Computed values

compound & symmetry & system & expt. & method & remark & cell volume per atom [Å^3/atom] \\
\hline
WMoS₄ & P6̄m2, #187 & - & - & r²SCAN+D3(BJ) & - & 17.9 \\
FeAsS & P2₁/c, #14 & - & volume 14.62 Å³/atom (diffraction) & PBE & doubtful & 14.5 \\
Pd3Cu & Cmmm & +1.6% biaxial strain in the (001) plane & - & PBE & - & 14.9 \\
GeMgSeTe & P6̄m2, #187 & - & - & LDA & - & 32.7 \\